Simulation summary

DFT (PBEsol) gives PdFe (Pm-3m) (remark: not the ground state) an energy of formation of 0.1 eV/atom. r2SCAN meta-GGA gives K3B2Ta2NbO12 (Amm2) an energy of formation of -2.9 eV/atom. MACE-MPA-0 (machine-learned potential) gives BaAl2SnO6 (R32) an energy of formation of -2.4 eV/atom. SevenNet-l3i5 (machine-learned potential) predicts that Sn2GeSiO8 (C2/m) has an energy of formation of -1.8 eV/atom. DFT-LDA predicts that FePtNi6 (Fm-3m) (remark: doubtful: it includes the strain energy of another functional's geometry) has an energy of formation of 0.0 eV/atom. DFT (PBE) predicts that Sr3MgHF7 (Amm2) (remark: doubtful: it includes the strain energy of another functional's geometry) has an energy of formation of -3.3 eV/atom. PBE+D3(BJ) gives Ge3S4Se2 (P-3m1) an energy of formation of -0.3 eV/atom. DFT (PBEsol) predicts that AgAlSTe (R3m) has an energy of formation of -0.4 eV/atom. r2SCAN+D3(BJ) predicts that Hf3Se5Te (P3m1) has an energy of formation of -1.5 eV/atom. PET-OMAD-S (machine-learned potential) predicts that Ge2Ga2S5 (P-3m1) (remark: doubtful: it includes the strain energy of another functional's geometry) has an energy of formation of -0.4 eV/atom. DFT-LDA predicts that CdB4Ge (Pmmm) (remark: doubtful: it includes the strain energy of another functional's geometry) has an energy of formation of 0.6 eV/atom. SevenNet-l3i5 (machine-learned potential) predicts that W3CoGe2Si6 (C2/m) has an energy of formation of -0.2 eV/atom. Experimentally, ZrSiO4 (phase not stated) has a formation enthalpy of -2034.7 kJ/mol, or -3.5147 eV/atom (298 K). DFT (PBEsol) gives ZrSiO4 (F-43m) an energy of formation of -3.1 eV/atom. DFT (PBE) predicts that Sn3HfF10 (Pmmm) has an energy of formation of -2.7 eV/atom. DFT (PBEsol) predicts that Al5YN6 (P4/mmm) has an energy of formation of -1.3 eV/atom. r2SCAN meta-GGA gives LaVTaO6 (P312) (remark: doubtful: it includes the strain energy of another functional's geometry) an energy of formation of -3.2 eV/atom. PBE+D3(BJ) predicts that TaWS2Se2 (P3m1) has an energy of formation of -0.8 eV/atom. PBE+D3 gives Bi2O2S (R-3m) an energy of formation of -0.8 eV/atom. DFT (PBE) gives ordered In0.5Al0.5As0.5Sb0.5 (Pmm2) an energy of formation of -0.2 eV/atom. r2SCAN+rVV10 gives barium aluminum tantalate (Fm-3m) an energy of formation of -3.4 eV/atom. DFT-LDA predicts that Sn3CdO4 (C2/m) (remark: doubtful: it includes the strain energy of another functional's geometry) has an energy of formation of -1.3 eV/atom. DFT (PBEsol) gives Al2AsSb (P3m1) an energy of formation of -0.2 eV/atom. DFT (PBE) predicts that MoSBr (F-43m) has an energy of formation of -0.8 eV/atom. PBEsol+D3 predicts that ordered In0.5Ga0.5Sb (P3m1) has an energy of formation of -0.1 eV/atom. AM05 predicts that MgPd3 (Cmmm) (remark: doubtful: it includes the strain energy of another functional's geometry) has an energy of formation of -0.4 eV/atom. r2SCAN meta-GGA gives Ga5NP2As2 (R3m) an energy of formation of -0.3 eV/atom. PET-OMat-S (machine-learned potential) predicts that Ge3N2 (R3m) has an energy of formation of 0.4 eV/atom. In experiments on In2S3 (I41/amd), the formation enthalpy is -360 kJ/mol, or -0.74 eV/atom (298 K, thermochemical tables). PBE+D3(BJ) gives indium sulphide (R-3m) an energy of formation of -0.7 eV/atom. r2SCAN meta-GGA predicts that BaCaTi2O6 (Imm2) (remark: doubtful: it includes the strain energy of another functional's geometry) has an energy of formation of -3.4 eV/atom. Experimentally, KNbO3 (orthorhombic perovskite, Amm2) has a formation enthalpy of -1336 kJ/mol (powder, 298 K, oxide melt solution calorimetry with thermochemical cycle). r2SCAN meta-GGA gives rhombohedral KNbO3 (R3m) an energy of formation of -2.8 eV/atom. PET-OMat-S (machine-learned potential) predicts that WNbAl6 (P4/mmm) has an energy of formation of -0.3 eV/atom. DFT (PBEsol) predicts that LiTiAg2 (Fm-3m) has an energy of formation of 0.0 eV/atom.